First-principles data

Within PBE+D3(BJ), Fe at the Ga position (site 1 of 4) in Ga4 S1 Te3 (P3m1) (biaxial ε∥ = -2% on (0001), doping level 1/16) (remark: doubtful: the moment doesn't fit the electron count, so bands are partly filled on this k-mesh) is found to have a total magnetic moment per cell of 4.316 μB and a maximum site-projected spin moment of 3.035 μB. Within PBEsol, the (100) surface of Hf4ZrC5 (C2/m) (9.4 Å film) is found to have a surface energy of 4.24 J m⁻². Within TPSS, Pd at the Cu position in Al2 Cu1 (P-3m1) (1 out of 9) (remark: doubtful) is found to have an average DOS within approximately ±0.4 eV of the Fermi level of 0.250 states/eV per atom. Within LDA, an isolated sheet of MnPSe3 (manganese phosphorus triselenide) (R-3) (1L) (remark: not the ground state) is found to have an average DOS within approximately ±0.2 eV of the Fermi level of 0.405 states/eV per atom, a spin polarization ratio near the Fermi energy of 62.81 % and a maximum site-projected spin moment of 4.290 μB. Al2 Si2 Sr1(11-20) (P-3m1) (4.2 Å thick) was studied in PBEsol, where its electron affinity χ equals 3.42 eV. A neutral vacant Zr site in N3 Ti1 Zr2 (P-3m1) (24 atoms per supercell, pure elements as reference) was studied in PBEsol, where its formation enthalpy equals 3.57 eV. Within PET-MAD-S 1.6 (machine-learned potential), a neutral vacant Se site (site 1 of 3) in Mo1 Se3 Te1 W1 (P3m1) (24 atoms per supercell, pure elements as reference) (remark: doubtful: it includes the strain energy of another functional's geometry) is found to have a formation enthalpy of 2.99 eV. Within r²SCAN, Pd3 Rb2 Se4(010) (Fddd) (11.3 Å thick) is found to have an average nearest-neighbor distance of 2.668 Å, a film thickness (nucleus to nucleus) of 9.367 Å and a minimum atomic pair distance r_min of 2.394 Å. N at the O position in beta-cristobalite silica (I-42d) (1 out of 16) was studied in PBEsol, where its energy of substitution equals 5.34 eV. Within PBEsol, a neutral vacant Ni site in Na5 Ni1 O2 S1 (P4/mmm) (cell size N_atoms = 36) is found to have an average nearest-neighbor outward relaxation at the defect site of 0.061 Å and a largest atomic shift in the host crystal of 0.111 Å. The (100) surface of CaMnSi (P4/nmm) (3.9 Å film) was studied in PBE (remark: doubtful: it includes the strain energy of another functional's geometry), where its surface energy equals 1.13 J m⁻². Within PBE, β-ZrSi (Cmcm) is found to have an average DOS within approximately ±0.2 eV of the Fermi level of 0.273 states/eV per atom and an average vF of 4.729 10⁵ m/s. Within PBEsol, Mo1 N1 Ti1(110) (I41md) (7.4 Å thick) is found to have an average DOS within approximately ±0.2 eV of the Fermi level of 0.826 states/eV per atom. Within r²SCAN, a sheet of WSeTe (P63mc) (2 layers) is found to have a calculated band-gap energy of 0.89 eV. Bi at the Sn position in O4 Si1 Sn1 (Cmmm) (1 out of 8) was studied in PBE+D3 (remark: doubtful), where its total magnetic moment per cell equals 0.036 μB and its maximum site-projected spin moment equals 0.007 μB. Within PBEsol, O4 Sn3 Zn1 (P-1) is found to have a cell parameter a of 5.943 Å, a unit-cell edge length b of 5.985 Å, a lattice constant c of 7.946 Å, a density ρ of 5.883 g/cm3, an average nearest-neighbor distance of 2.087 Å and an average distance from Zn to its 4 nearest neighbors of 2.003 Å. Pb4 Se5 Sn1 (R-3m) was studied in PBEsol, where its cell parameter a equals 4.292 Å, its lattice constant c equals 52.60 Å, its density ρ equals 7.969 g/cm3, its average nearest-neighbor distance equals 3.028 Å and its minimum atomic pair distance r_min equals 2.987 Å. N substituting for O in SrCu2O2 (I41/amd) (25% N) was studied in RPBE, where its total magnetic moment per cell equals 0.982 μB and its maximum site-projected spin moment equals 0.331 μB. An isolated sheet of β-lead(II) oxide (Pbcm) (3-layer-thick film) was studied in LDA, where its reciprocal of the direction-averaged inverse hole effective mass equals 2.523 m0. Within LDA, an isolated sheet of Ge1 In2 Te4 (R-3m) (2-layer-thick film) is found to have an electron work function of 5.37 eV. Within PBE, tetragonal Ba122 (I4/mmm) (remark: doubtful) is found to have a volume per atom of 20.0 Å3/atom. Experiment gives BaFe2As2 (I4/mmm) a volume of 20.43 Å³/atom (293 K, diffraction). Within PBEsol, Co1 Ni1 Si3 V1 (R3m) is found to have an elastic stiffness constant C13 of 110.2 GPa, an elastic stiffness constant C33 of 343.1 GPa and an elastic stiffness constant C44 of 82.79 GPa. Within PBEsol, Mg1 Sb2(010) (P21/m) (10.1 Å thick) is found to have an electron work function of 3.96 eV. A sheet of TiAsCl (P3m1) (3 layers) was studied in HSEsol, where its calculated minimum direct band gap equals 0.866 eV. A neutral vacant Pt site (site 1 of 3) in Pt2 S1 Se3 (P-3m1) (cell size N_atoms = 36) was studied in PBE+D3(BJ), where its average nearest-neighbor outward relaxation at the defect site equals 0.029 Å and its largest atomic shift in the host crystal equals 0.123 Å. Nb1 O8 Ti3 (P2/m) was studied in LDA (remark: doubtful), where its average DOS within approximately ±0.4 eV of the Fermi level equals 0.321 states/eV per atom. An isolated sheet of In1 Sb1 Te3 was studied in rSCAN (remark: doubtful), where its electron affinity χ equals 5.02 eV. Within r²SCAN, a neutral vacant Hf site (site 2 of 2) in Hf3 O8 Zr1 (P-4m2) (48 atoms per supercell, pure elements as reference) (remark: doubtful: it includes the strain energy of another functional's geometry) is found to have a formation enthalpy of 17.15 eV. Within PBE, a (111)-oriented film of Ir2P (diiridium phosphide) (~10 Å thick) is found to have a cell parameter a of 3.953 Å, an average nearest-neighbor distance of 2.391 Å and a height difference Δz between the highest and lowest atoms of 7.839 Å. Within revPBE, a neutral vacant Li site (11-fold site) in C1 Li2 Sr2 Te1 (Pmn21) (cell size N_atoms = 24) is found to have a total magnetic moment per cell of 0.999 μB and a maximum site-projected spin moment of 0.119 μB. Within revTPSS, the (110) surface of thortveitite-type Mg2As2O7 (C2/m) (15.3 Å film) is found to have an electron affinity χ of 3.92 eV. Ge4 Nb1 Ti1 (Amm2) was studied in rev-vdW-DF2, where its average DOS within approximately ±0.4 eV of the Fermi level equals 0.502 states/eV per atom.